| Formula | Symmetry | System | Method | Remark | Volume [Å³/atom] | measured |
|---|---|---|---|---|---|---|
| Pt2Ag5Au5 intermetallic | Pmma, No. 51 | 2 + 2 superlattice | DFT-r2SCAN | - | 17 | - |
| NbMo5 | C2/m | - | PET-OMat-S (machine-learned potential) | - | 16 | - |
| TiCu5 intermetallic | Cmmm, No. 65 | - | EAM (force field) | doubtful: it relaxed to a cell whose proportions differ from the given one's by over 8% | 13 | - |
| YAgSi (yttrium silver silicide) | P6_3/mmc, No. 194 | - | r2SCAN+SOC | - | 21 | - |
| NbTaAl intermetallic | P6_3/mmc, No. 194 | - | DFT-r2SCAN | - | 17 | - |
| Ag2AlGaS4 (silver aluminum gallium sulfide) | P222_1, No. 17 | 2 + 2 superlattice | PET-OMAD-S+D3(BJ) (machine-learned potential) | - | 20 | - |
| SrCaMgGa7 intermetallic | P-4m2, No. 115 | 2 + 2 superlattice | DFT-r2SCAN | - | 21 | - |
| TaTiNb4Mo6 intermetallic | Cmmm, No. 65 | 1 + 1 superlattice | DFT-PBEsol | - | 16 | - |
| L11 AgPt | - | - | MS2 | - | 16 | - |
| Re2AlGaSi2 | P4mm | 1 + 1 superlattice | BLYP | - | 14 | - |
| MoCoIr2 intermetallic | P4/mmm, No. 123 | - | DFT-r2SCAN | - | 13 | - |
| YbPdSb | F-43m | - | LAK | - | 25 | volume 22.42 Å³/atom (diffraction) |
| TiCrAu10 intermetallic | Pmmm, No. 47 | 1 + 1 superlattice | PET-OMat-S (machine-learned potential) | - | 18 | - |
| MnCr intermetallic | Pm-3m, No. 221 | 1 + 1 superlattice | DFT-PBEsol | - | 11 | - |
| YGe2 (yttrium germanide) | C2/m, No. 12 | - | PET-OMAD-S (machine-learned potential) | - | 21 | - |
| Fe3Ni intermetallic | C2/m, No. 12 | - | EAM (force field) | - | 12 | - |
| LaCuHg2 | Cmcm | - | DFT-HSE06 | - | 24 | - |
| U2SbAsSe2 | P-4m2, No. 115 | 1 + 1 superlattice | SevenNet-0 (machine-learned potential) | - | 23 | - |
| AuAgGeO2 | C2/c, No. 15 | - | DFT-PBEsol | - | 15 | - |
| BaMg2AuZn intermetallic | I4mm, No. 107 | - | DFT-PBEsol | - | 25 | - |
| AgSb (silver antimonide) | Pmma, No. 51 | - | DFT-r2SCAN | - | 23 | - |
| PdAuIn3 intermetallic | P2/c, No. 13 | 2 + 2 superlattice | DFT-PBEsol | - | 21 | - |
| Hg2SeS | P-4m2, No. 115 | 3 + 3 superlattice | DFT-r2SCAN | - | 28 | - |
| Ba2GaNbO6 (barium gallium niobium oxide) | Fm-3m, No. 225 | - | N12 | - | 13 | - |